| formula | space group | case | theory | remark | calculated band gap [eV] | expt. |
|---|---|---|---|---|---|---|
| YLuO3 | No. 161 | - | HSEsol | - | 5.9 | - |
| BaVRuO6 | No. 149 | (11-20) face, 10.2 Å thick film | HSE12 | not the ground state | 2.6 | - |
| pyrite LiO2 | - | (001) face, 9.6 Å thick film | rev-vdW-DF2 | doubtful: the gap is so narrow that the bands may be crossed or inverted | 0.1 | - |
| As2Sb2Te2Se | P21/m | - | mBEEF | - | 0.0 | - |
| Na3GaH6 | Fm-3m | - | HSE12s | - | 1.9 | - |
| Ba2HgSbBi | No. 36 | (100) face, 9.8 Å thick film | HSE06 | - | 1.3 | - |
| ScHfAg | No. 62 | (001) face, 12.1 Å thick film | r²SCAN | - | 0.0 | - |
| Ca2AlSi | No. 38 | (010) face, 11.1 Å thick film | HISS | - | 0.0 | - |
| SrTiN2 | - | (100)-oriented film, ca. 10 Å thick, outermost titanium exchanged for hafnium | HSE06 | - | 2.1 | - |
| La2PtAl | R3m | - | HSE12 | - | 0.0 | - |
| La3AuAg3 | No. 44 | (100) face, 7.4 Å thick film | PBEsol | - | 0.0 | - |
| LaSb2 | No. 14 | - | HISS | - | 0.0 | LaSb2 (Cmce): band gap = 0 eV (a metal, no gap) |
| Cd3O2S | No. 9 | (010) face, 5.7 Å thick film | HSE06 | - | 2.5 | - |
| LiCdInSe3 | No. 8 | (010) face, 10.5 Å thick film | PBEsol | - | 1.6 | - |
| Hf3Zr3GaBi2 | P-62m | (10-10) surface, 13.2 Å film | HSE06 | - | 0.0 | - |
| orthorhombic BiF3 | - | - | vdW-DF3-opt1 | - | 4.5 | - |
| SrLa2Cu6 | P6/mmm | (10-10) surface, 19.1 Å film | r2SCAN+SOC | - | 0.0 | - |
| Mg3Sc4Hf | P4/mmm | (110) surface, 9.1 Å film | HSE06 | - | 0.0 | - |
| NaCuZrTe3 | No. 62 | (001) face, 5.4 Å thick film | PBEsol | doubtful: the gap is so narrow that the bands may be crossed or inverted | 0.1 | - |
| RbNaTlBi | - | (11-20)-oriented film, ~11 Å thick, indexed on the ordered crystal's axes | LDA | - | 0.6 | - |
| MoIr3Al2 | P4/mmm | (110) surface, 8.1 Å film | r2SCAN+SOC | - | 0.0 | - |
| BaMgS2 | - | (001)-oriented film, roughly 9 angstroms thick, using the ordered phase's crystallographic axes, outermost barium atoms replaced by calcium | HSE06 | - | 3.2 | - |
| Ga2Al2PSb3 | No. 8 | (010) face, 8.4 Å thick film | HSE06 | - | 1.4 | - |
| Pb2SSe | No. 129 | (101) face, 12.3 Å thick film | HSE06 | - | 1.3 | bulk PbS0.5Se0.5 (alloy, Fm-3m): band gap = 0.33 eV (300 K) |
| Fe5Pt4Ni | No. 47 | (110) face, 6.5 Å thick film | HSE06 | - | 0.0 | - |
| AuSbS2 | No. 2 | (100) face, 10.7 Å thick film | HSE12 | - | 2.4 | - |
| Pb2SeTe | No. 141 | - | HISS+SOC | - | 0.2 | PbSe0.5Te0.5 (alloy, Fm-3m): band gap = 0.3 eV (300 K, optical gap) |
| HfZr5O6 | No. 189 | - | r²SCAN | - | 0.0 | - |
| NbCoAl | Pnma | (100) surface, 6.0 Å film | HSE06 | - | 0.0 | - |
| SrRh2Zn | - | (11-20)-oriented film, roughly 11 angstroms thick, using the ordered phase's crystallographic axes, outermost rhodium atoms replaced by ruthenium | HSE06 | - | 0.0 | - |
| Zr4Zn3Al | No. 123 | (110) face, 8.6 Å thick film | r2SCAN+SOC | - | 0.0 | - |
| BaMnP2Se8 | P-3 | - | WC | doubtful: the gap is so narrow that the bands may be crossed or inverted | 0.1 | - |